compound & symmetry & case & method & result & experiment \\
\hline
Hg2SnSiP4 (110) surface & I-4 & - & r²SCAN+rVV10 & surface formation energy 0.93 J/m^2 & - \\
Zr4CuAl & I422 & - & DFT-r2SCAN & shear modulus 31 GPa; Young's modulus 84 GPa & - \\
NdAsO4 & P21/c & (011) surface & DFT-r2SCAN & surface formation energy 0.61 J/m^2 & - \\
Co21Al2B6 (111) surface & Fm-3m & - & DFT-r2SCAN & surface formation energy 2.36 J/m^2 & - \\
MgRh3 (110) surface & Pm-3m & - & DFT-r2SCAN & workfunction 4.39 eV & - \\
Ga2V4O9 & P-3c1 & - & DFT-HSE06 & calculated min. direct gap 2.34 eV & - \\
ordered Mg0.25Zn0.75Te & I-42m & - & the study of doping limits (r²SCAN+rVV10, against HSE06's band edges) & E_CBM − E_pin for n-type doping 0.45 eV; p-type doping limit above the VBM -0.25 eV; min(n-type doping limit below CBM, p-type doping limit above VBM) -0.25 eV & - \\
Ba2YCu3O7 & Pmmm & - & r²SCAN+rVV10 & bulk elastic modulus 134 GPa & bulk modulus = 125 GPa (adiabatic; optimal oxygen content, O7-δ) \\
Pt3Rh2Se10 (001) surface & C2/m & - & r²SCAN+rVV10 & workfunction 5.75 eV & - \\
Ti3H2 & Immm & - & DFT-r2SCAN & magnetization M 0.00 μ_B/atom & - \\
Cd2InBi5 & C2/m & - & r²SCAN+rVV10 & formation energy 0.10 eV/atom & - \\
Nb3C & Pmmn & (130) surface & DFT-r2SCAN & surface formation energy 2.60 J/m^2 & - \\
CeRhGe3 & I4mm & - & DFT-r2SCAN & atomic volume 19.5 Å³/atom & - \\
Hg2Sb2O7 & Fd-3m & - & DFT-PBEsol & shear modulus 73 GPa; Young's modulus 190 GPa & - \\
alpha-BaCaAlF7 & - & - & DFT-HSE06 & calculated energy gap 9.61 eV & - \\
ZnAs2 & P43212 & - & DFT-HSE06 & calculated min. direct gap 1.77 eV; calculated band gap including spin-orbit coupling 1.74 eV; ρ 5.03 g/cm^3; energy above the convex hull of competing phases -85 meV/atom & ZnAs2 (P21/c): band gap = 0.92 eV; ZnAs2 (monoclinic, P21/c): band gap = 1.05 eV (exciton optical spectroscopy), density = 4.94 g/cm³ \\
V3Sb4 & C2/m & - & r²SCAN+rVV10 & ρ 7.24 g/cm^3; energy above the convex hull of competing phases -20 meV/atom; cohesive energy per atom 3.97 eV/atom; N(EF) 0.21 per eV per atom & - \\
Rb2SiAs2 (130) surface & Ibam & - & DFT-r2SCAN & surface formation energy 0.21 J/m^2 & - \\
brownmillerite Sr2In2O5 & - & - & r²SCAN+rVV10 & ρ 5.79 g/cm^3; energy above the convex hull of competing phases 61 meV/atom; cohesive energy per atom 5.00 eV/atom & - \\
HgGaSbTe & Pmn21 & - & r²SCAN+rVV10 & ρ 6.89 g/cm^3; energy above the convex hull of competing phases 13 meV/atom; cohesive energy per atom 2.44 eV/atom & - \\
BaSi & Cmcm & - & r²SCAN+rVV10 & magnetization M 0.00 μ_B/atom & - \\
Pb8Sn7RuTe16 & Cm & - & r²SCAN+rVV10 & ρ 7.39 g/cm^3; energy above the convex hull of competing phases 84 meV/atom; cohesive energy per atom 3.31 eV/atom & - \\
Sc2ZnO (10-17) surface & R-3m & - & DFT-r2SCAN & surface formation energy 1.25 J/m^2 & - \\
EuIn2 & P63/mmc & - & DFT-r2SCAN & ρ 7.50 g/cm^3; energy above the convex hull of competing phases -67 meV/atom; cohesive energy per atom 2.97 eV/atom; N(EF) 0.16 per eV per atom & - \\
Ti2VO5 & Cmcm & - & r²SCAN+U & formation energy -3.02 eV/atom & - \\
Ca5Ta4O15 & P-3c1 & - & DFT-r2SCAN & bulk elastic modulus 157 GPa & - \\
Ir2MnSi & I4/mmm & - & DFT-r2SCAN & formation energy -0.54 eV/atom & - \\
Li2FeScSi4O12 & C2 & - & r²SCAN+U & shear modulus 66 GPa; Young's modulus 166 GPa & - \\
SrMgAu5 & I-4m2 & - & DFT-r2SCAN & formation energy -0.58 eV/atom & - \\
Mo3I8 (011) surface & P21/c & - & r²SCAN+rVV10 & surface formation energy 0.22 J/m^2 & - \\
Pb2ZrS4 & Pbam & - & DFT-r2SCAN & optical dielectric constant calculated with r2SCAN 9.75 & - \\
Ga2AlAsTe3 & Cm & - & DFT-r2SCAN & ρ 5.09 g/cm^3; energy above the convex hull of competing phases 43 meV/atom; cohesive energy per atom 3.14 eV/atom & - \\